Simulation summary

r2SCAN run on In₃RhO₆ (No. 206), (110) face finished: surface energy = 1.47 J/m2
r2SCAN run on alpha-ThSi2-type LaGe₂, elements: metals (remark: another defect is cheaper) finished: energy of the cheapest swap of two unlike atoms = 4.88 eV
optB86b-vdW run on ThPa₂Te₉ (No. 2) finished: volume = 32.5 Å³/atom
r2SCAN+rVV10 run on CsRbPdGe₂ (No. 5), (021) face finished: surface energy = 0.39 J/m2
r2SCAN run on Ni₄Pd₂In₂N (No. 139) finished: bulk modulus = 166 GPa
r2SCAN+rVV10 run on Ca₃Mg₅F₁₆ (No. 13) finished: volume = 11.7 Å³/atom
HSE06 run on Sr₇Bi₂O₁₂ (No. 155) finished: volume = 16.3 Å³/atom
r2SCAN+rVV10 run on Cs₃Ta₁₈W₁₂Sn₂Sb₄ (No. 12) finished: energy of formation = -0.14 eV/atom
r2SCAN run on HfV₂O₇ (No. 205) finished: energy of formation = -2.92 eV/atom
r2SCAN+rVV10 run on InNb₃O₈ (No. 2) finished: bulk modulus = 53 GPa
r2SCAN run on RbBaTa2Nb3O9 (P4mm) finished: shear modulus = 128 GPa, Young's modulus = 318 GPa
r2SCAN+rVV10 run on Rb₁₅LiAg₈Tb₈Cl₄₈ (No. 42) finished: volume = 29.5 Å³/atom
r2SCAN run on monoclinic LaTaO4 (P21/c) finished: electronic permittivity = 4.72, lowest optical vibration at Γ = 30 cm⁻¹, highest vibration at Γ, with the longitudinal shift = 866 cm⁻¹, mean frequency of the polar vibrations = 85 cm⁻¹; vs expt.: electronic permittivity 4.63 (monoclinic P21/c, ceramic, 300 K, infrared reflectivity fit)
HSE06 run on Zn8P2SeS3Br2 (P-4) finished: density = 4.31 g/cm³
r2SCAN+rVV10 run on TaS2 (Ama2) finished: largest atomic moment = 0.33 μB, magnetisation = 0.01 T, lead of parallel spins over the best other order = -13 meV per magnetic atom
r2SCAN+D4 run on MoTe₂ (No. 190) finished: barrier to sliding = 0.25 meV/Å², barrier to sliding, at the harder gap if there are two = 0.25 meV/Å²
r2SCAN run on MgAl₄SiAs₆ (No. 122), (110) face finished: ionization energy = 5.48 eV
r2SCAN run on Hf₅Pt₂In₄ (No. 62), (210) face finished: surface energy = 1.55 J/m2
r2SCAN+rVV10 run on Nb2O5 (Pmmn) finished: density = 4.53 g/cm³, energy above competing phases = 30 meV/atom, cohesive energy = 6.87 eV/atom; vs expt.: Nb2O5 (phase not stated): density 4.5 g/cm³, cohesive energy 6.85 eV per atom (atomization enthalpy at 298 K, from measured heats, thermochemical cycle)
r2SCAN run on KSc₅Ir₄Au₂ (No. 123) finished: density = 10.66 g/cm³, cohesive energy = 5.62 eV/atom, states at Fermi level = 0.254 per eV per atom
r2SCAN+rVV10 run on Ta₈InTe (No. 129) finished: density = 14.57 g/cm³, energy above competing phases = 17 meV/atom, cohesive energy = 7.26 eV/atom, states at Fermi level = 0.67 per eV per atom
r2SCAN run on Ni₅Al₄Sb₂ (No. 164) finished: volume = 15.6 Å³/atom
r2SCAN run on Sc₂ZrRe₅ (No. 166), (101̄4) face finished: surface energy = 2.77 J/m2
r2SCAN run on Sr₄Al₆O₁₂Te (No. 217) finished: energy of formation = -3.23 eV/atom
HSE06 run on Si₃₅C₃₇ (No. 111) finished: density = 3.25 g/cm³, energy above competing phases = 44 meV/atom
r2SCAN+rVV10 run on Hg₂ZnMnTe₄ (No. 121), face: (0 0 1) finished: share of the equilibrium shape on {001} = 19 %
r2SCAN run on Sc5Hf2B13 (Pm) finished: shear modulus = 153 GPa, Young's modulus = 362 GPa
HSE06 run on K₃Cu(CN)₄ (No. 161) finished: computed least direct gap = 5.57 eV
r2SCAN+rVV10 run on Sr₄Ca₃Cd₄Sb₄Te₅ (No. 166) finished: energy of formation = -1.29 eV/atom
r2SCAN+rVV10 run on LiPdBi (No. 194), (101̄1) face finished: work function = 3.86 eV
r2SCAN run on V₃WO₈ (No. 65) finished: bulk modulus = 236 GPa
r2SCAN+rVV10 run on CsSc₃Sb₂Te₂ (No. 166) finished: bulk modulus = 48 GPa